Calculated properties

low-BaSi2O5 by r2SCAN+D4 -> unit-cell edge length a 13.519 Å, length of lattice vector b 7.675 Å, lattice constant c 4.605 Å [lab value: a = 13.53, b = 7.69, c = 4.63 Å (diffraction, on the paper's own axes)]
ilmenite NaBiO3 (R-3) by BEEF-vdW -> unit-cell edge length a 5.695 Å, lattice constant c 16.269 Å [lab value: a = 5.56, c = 16.02 Å (diffraction)]
K2 O3 Si1 (P21/c, No. 14) by revPBE+D3 -> unit-cell edge length a 6.301 Å, length of lattice vector b 12.839 Å, lattice constant c 15.796 Å, angle between the a and c axes 107.54 °
Bi1 O8 Se2 V1 (P21/c, No. 14) by HSEsol -> unit-cell edge length a 6.761 Å, length of lattice vector b 7.068 Å, lattice constant c 26.989 Å, angle between the a and c axes 90.35 °
La3Te4 (I-43d) by r²SCAN -> unit-cell edge length a 9.716 Å [lab value: a = 9.619 Å (diffraction)]
eta-TiNi3 (P63/mmc, No. 194) by rVV10 -> unit-cell edge length a 5.128 Å, lattice constant c 8.372 Å [lab value: a = 5.11, c = 8.33 Å (DO24)]
permingeatite (Cu3SbSe4) by r2SCAN0 -> unit-cell edge length a 5.653 Å, lattice constant c 11.281 Å [lab value: a = 5.654 Å]
CdI2-type MgI2 (P-3m1) by PBEsol -> unit-cell edge length a 4.129 Å, lattice constant c 7.026 Å [lab value: a = 4.14, c = 6.9 Å (CdI2 type)]
Heusler Ni2TaAl by r2SCAN0 -> unit-cell edge length a 5.903 Å [lab value: a = 5.96 Å]
zero-dimensional perovskite Cs4PbBr6 (R-3c, No. 167) by BEEF-vdW -> unit-cell edge length a 14.227 Å, lattice constant c 17.731 Å [lab value: a = 13.722, c = 17.299 Å (293 K, diffraction)]
Fe1 I2 (P-3m1, No. 164) by rVV10 -> unit-cell edge length a 4.043 Å, lattice constant c 6.679 Å [lab value: a = 4.04, c = 6.75 Å (CdI2 type)]
H62 Mg48 O147 Si34 (Pm, No. 6) by r2SCAN+D3 -> unit-cell edge length a 7.190 Å, length of lattice vector b 9.204 Å, lattice constant c 43.235 Å, angle between the a and c axes 91.16 °
Cd3 Cs2 Te4 (Ibam, No. 72) by BEEF-vdW -> unit-cell edge length a 6.952 Å, length of lattice vector b 13.527 Å, lattice constant c 15.979 Å [lab value: a = 6.667, b = 13.01, c = 15.39 Å (diffraction, on the paper's own axes)]
2H-MoSe2 (P63/mmc, No. 194) by vdW-DF2 -> unit-cell edge length a 3.448 Å, lattice constant c 13.673 Å [lab value: a = 3.3, c = 12.8 Å (hexagonal)]
1T-TiSe2 by BLYP (remark: it relaxed far from the starting structure) -> unit-cell edge length a 3.647 Å, lattice constant c 11.201 Å [lab value: a = 3.54, c = 5.99 Å (CdI2 type (C6))]
Br2 Cu1 O2 Sr2 (I4/mmm, No. 139) by revPBE (remark: it relaxed far from the starting structure) -> unit-cell edge length a 4.026 Å, lattice constant c 23.610 Å [lab value: a = 3.991, c = 17.136 Å (single crystal, single-crystal X-ray diffraction)]
hexagonal VB2 by revPBE -> unit-cell edge length a 3.008 Å, lattice constant c 3.041 Å [lab value: a = 2.998, c = 3.057 Å (AlB2 type)]
ErPO4 (I41/amd) by BLYP -> unit-cell edge length a 6.969 Å, lattice constant c 6.070 Å [lab value: a = 6.863, c = 6.007 Å (zircon)]
half-Heusler HfPdSn (F-43m) by PBEsol -> unit-cell edge length a 6.279 Å [lab value: a = 6.299 Å (diffraction)]
Cd2 O12 S3 Tl2 (P213, No. 198) by optB86b-vdW -> unit-cell edge length a 10.346 Å [lab value: a = 10.374 Å (diffraction)]
Ba3 O13 V4 (C2/c, No. 15) by revPBE+D3 -> unit-cell edge length a 15.947 Å, length of lattice vector b 8.907 Å, lattice constant c 10.281 Å, angle between the a and c axes 111.00 ° [lab value: a = 16.107, b = 8.949, c = 10.171 Å (powder XRD, on the paper's own axes)]
Cs1 Hg1 Se3 Y1 (Cmcm, No. 63) by BEEF-vdW -> unit-cell edge length a 4.335 Å, length of lattice vector b 16.470 Å, lattice constant c 11.257 Å [lab value: a = 4.223, b = 15.839, c = 10.997 Å (153 K, diffraction, on the paper's own axes)]
alpha-KLuW2O8 by PBE0 -> unit-cell edge length a 10.705 Å, length of lattice vector b 10.285 Å, lattice constant c 7.499 Å, angle between the a and c axes 131.06 ° [lab value: a = 10.576, b = 10.214, c = 7.487 Å (single crystal, single-crystal X-ray diffraction, on the paper's own axes)]
CdSb-type ZnAs by OFR2 -> unit-cell edge length a 5.640 Å, length of lattice vector b 7.180 Å, lattice constant c 7.507 Å [lab value: a = 5.661, b = 7.277, c = 7.56 Å (100 K, diffraction, on the paper's own axes)]